Calculated properties

According to PBEsol, Ba1 O6 Pb1 Zr2 [I4mm] has an electron effective mass of 0.57 m_e. At the r2SCAN level, C1 In1 [P6₃/mmc] shows a formation energy of 1.29 eV/atom. According to PBEsol, Co1 In1 Ni1 [P3m1] (+2% equibiaxial strain in (0001)) has a density of states within about 0.2 eV of the Fermi level of 1.070 states/eV per atom, a spin polarisation near the Fermi level of -49.13 %, a largest spin moment on one atom of 1.069 μB, an energy relative to the unstrained cell of 10.28 meV/atom and a mean in-plane stress, positive in tension of 6.176 GPa. At the r2SCAN+rVV10 level, Br6 K2 Pb1 Sn1 [P4/mmm] shows a calculated band gap of 1.00 eV. According to LDA, Ba2 O6 Ru1 Ta1 [Fm3̄m] has a density of states within about 0.2 eV of the Fermi level of 0.394 states/eV per atom, a spin polarisation near the Fermi level of -51.89 % and a largest spin moment on one atom of 0.698 μB. At the PBEsol level, Bi2 Fe1 Ni1 O6 [R3] (+2.25% axial strain along [0001] at fixed cross-section) shows a magnetic moment of 0.40 μB/atom. According to MACE-MPA-0 (machine-learned potential), C1 Hf4 N4 Zr1 [Imm2] (-1.6% equibiaxial strain in (001)) has an energy relative to the unstrained cell of 10.65 meV/atom and a mean in-plane stress, positive in tension of -9.234 GPa. According to r2SCAN, Ba1 Cu2 O2 [I4₁/amd] (-4.5% biaxial strain parallel to (100), zero out-of-plane strain) has a hole mass (harmonic mean over directions) of 0.701 m_e, an energy relative to the unstrained cell of 51.38 meV/atom and a mean in-plane stress, positive in tension of -12.24 GPa. At the PBE level, a 2D form of Bi2 Ga4 Se6 Te3 shows a mean distance to the nearest neighbour of 2.662 Å, a height between the outermost atoms of 7.538 Å, a lattice constant a of 3.891 Å, a lattice constant b of 21.27 Å and a mean distance from the Ga site to its 6 nearest neighbours of 2.827 Å. Measurements on Ag (Fm-3m) find a longitudinal speed of sound of 3704 m/s (isotropic, derived from tabulated elastic moduli) and a transverse speed of sound of 1610 m/s, or 1.61 km/s (298 K). Measurements on Ag (fcc, Fm-3m) find a shear modulus of 29 GPa, a Young's modulus of 75 GPa and a Poisson's ratio of 0.38. At the GFN1-xTB (tight binding) level, 4H hexagonal Ag (P63/mmc starting geometry) shows a shear modulus (Hill average) of 25.85 GPa, a Young's modulus (Hill average) of 72.03 GPa, an energy relative to the fcc structure of 4.51 meV/atom, a Poisson's ratio (Hill average) of 0.393, a longitudinal speed of sound in a polycrystal of 3.939 km/s and a transverse speed of sound in a polycrystal of 1.653 km/s. At the PBE+D3(BJ) level, InGa3Se4 [P3m1] (remark: without LO-TO splitting) shows a highest zone-center phonon of 304 cm-1. Experimentally, SiC (4-layer polytype, P63mc) has a size of the birefringence of 0.0543 (doped, at 584 nm, interference fringes in a prism). Experimentally, unstrained SiC (4H, P63mc) has an electronic permittivity of 6.78 (along c) and a refractive index of 2.7. According to r2SCAN, 4H-SiC (+3% axial strain along [0001] at fixed cross-section) has a lowest optical phonon at the zone centre (negative if imaginary) of 198.8 cm⁻¹, a mean electronic relative permittivity of 6.726, a long-wavelength refractive index (mean over directions) of 2.594 and a birefringence (extraordinary less ordinary index) of 0.097.